How well do first-principles methods describe Sm4Co3Ga16 (P4/mmm)?

Lattice constant c. Calculations give 11.27 Å with DFT-PBE. Experiment gives 11.149 Å (single crystal, single-crystal X-ray diffraction).

Volume. Calculations give 18.12 Å³/atom with DFT-PBE and 17.57 Å³/atom with DFT (r2SCAN). In the lab it is 17.81 Å³/atom (293 K, diffraction).

Lattice constant a. Calculations give 6.083 Å with DFT-PBE. Measurements give 6.062 Å (single crystal, single-crystal X-ray diffraction).